DFT results

| formula | symmetry | case | theory | formation energy [eV per atom] | experiment |
|---|---|---|---|---|---|
| rhombohedral Tl(OH)F₂ | R3m, no. 160 | - | r2SCAN+rVV10 | -1.44 | - |
| cubic Cu₃Tl₂S₂ | I2₁3, no. 199 | - | r2SCAN+rVV10 | -0.22 | - |
| orthorhombic LiMg₂MnN₄ | Pmn2₁, no. 31 | spin-unpolarized | r2SCANh | -0.39 | - |
| tetragonal Pt₂ZnAl | P4/mmm, no. 123 | - | r2SCAN+rVV10 | -0.83 | - |
| Ta3Se | P42/nbc | - | r2SCAN+rVV10 | -0.19 | - |
| monoclinic Cu₆Au₃Be₂Zn₄ | C2/m, no. 12 | - | r2SCAN meta-GGA | -0.09 | - |
| tetragonal MgZnNF | I4₁md, no. 109 | - | HSE06 hybrid DFT | -1.41 | - |
| orthorhombic Mg₉Te₂Se₅S₂ | Pmn2₁, no. 31 | - | r2SCAN+rVV10 | -1.38 | - |
| tetragonal spinel CuRh₂O₄ | - | - | r2SCAN+U | -0.93 | - |
| trigonal InTi₄N₅ | P3̄1m, no. 162 | - | r2SCAN meta-GGA | -1.56 | - |
| LiCdGaS3 | Pnnm | - | r2SCAN+rVV10 | -0.92 | - |
| TlCu2Se2 | I4/mmm | - | r2SCAN meta-GGA | -0.32 | formation enthalpy -118.6 kJ/mol (298 K, EMF of cells with a Cu+ solid electrolyte) |
| CsSi | P-43n | - | r2SCAN+rVV10 | -0.19 | - |
| SrLaZnTaO6 | Pc | - | HSE06 hybrid DFT | -2.93 | - |
| hexagonal TaSi₂N₄ | P6₃/mmc, no. 194 | - | r2SCAN meta-GGA | -1.18 | - |
| cubic KWO₃ | Pn3̄, no. 201 | - | r2SCAN+rVV10 | -2.29 | - |
| rhombohedral Pd₆Zn₂B | R3̄, no. 148 | - | r2SCAN meta-GGA | -0.41 | - |
| K2Zn13Te14 | P-4m2 | - | r2SCAN+rVV10 | -0.59 | - |
| trigonal LiMg₂AsI₂ | P3̄m1, no. 164 | - | r2SCAN+rVV10 | -1.05 | - |
| rhombohedral KNa₂LaPd₆B₂ | R3̄m, no. 166 | - | r2SCAN meta-GGA | -0.35 | - |
| monoclinic BaCa₁₁Si₄Se₁₀ | P2₁/m, no. 11 | - | r2SCAN meta-GGA | -1.85 | - |
| InBi | P4/nmm | - | DFT-LDA | -0.01 | - |
| pyrochlore Lu₂Sn₂O₇ | - | - | r2SCAN meta-GGA | -2.79 | - |
| triclinic Nd₈Y₄Mg₄O₂₀BrCl₃ | P1, no. 1 | - | r2SCAN+rVV10 | -3.45 | - |
| trigonal PbSnI₆ | P3̄m1, no. 164 | - | r2SCAN+rVV10 | -0.51 | - |
| tetragonal KGd₃O₄Br₂ | P4/mmm, no. 123 | - | r2SCAN+rVV10 | -3.17 | - |
| antifluorite K2O | Fm-3m | - | r2SCAN meta-GGA | -1.17 | formation enthalpy -361.5 kJ/mol (298 K) |
| orthorhombic MgZn₂O₃ | Immm, no. 71 | - | r2SCAN meta-GGA | -2.02 | - |
| Ca3CdO4 | Pm-3m | - | r2SCAN meta-GGA | -2.74 | - |
| monoclinic Be₅TeS₄ | P2₁, no. 4 | - | HSE06 hybrid DFT | -1.00 | - |
| triclinic Sr₃Ru₈O₁₆ | P1̄, no. 2 | - | r2SCAN meta-GGA | -1.48 | - |
| Ho3Ni6Ga2 | Im-3m | - | r2SCAN meta-GGA | -0.57 | - |